formula & space group & case & lab value & method & remark & result \\
\hline
distorted-rutile niobium dioxide & I4$_{1}$/a & shear strain of +2.4% between the [001] and [110] directions & - & hybrid DFT (HSE06) & - & mean distance to the nearest neighbour 1.947 Å; shortest distance from Nb to its first shell of neighbours 1.912 Å; longest distance from Nb to its first shell of neighbours 2.180 Å \\
Kr & P63/mmc & - & Kr (P63/mmc): a = 4 Å (film, 26 K) & HSE06+D3 & doubtful: two programs disagree under rVV10 & mean distance to the nearest neighbour 4.333 Å; lattice constant a 4.334 Å; lattice constant c 7.075 Å; mean distance from the Kr site to its 12 nearest neighbours 4.334 Å \\
LiAgHgSiS$_{4}$ & Pc & fixed LiAgHgSiSe$_{4}$ cell & - & DFT-PBEsol & - & mean distance to the nearest neighbour 2.333 Å; mean distance from the S site to its 4 nearest neighbours 2.529 Å \\
Ga$_{4}$Al$_{3}$P$_{6}$As & R3m & +1% equibiaxial strain in (10$\bar{1}$0), other strain components zero & - & DFT (r2SCAN) & - & mean distance to the nearest neighbour 2.384 Å; shortest distance from As to its first shell of neighbours 2.417 Å; longest distance from As to its first shell of neighbours 2.472 Å \\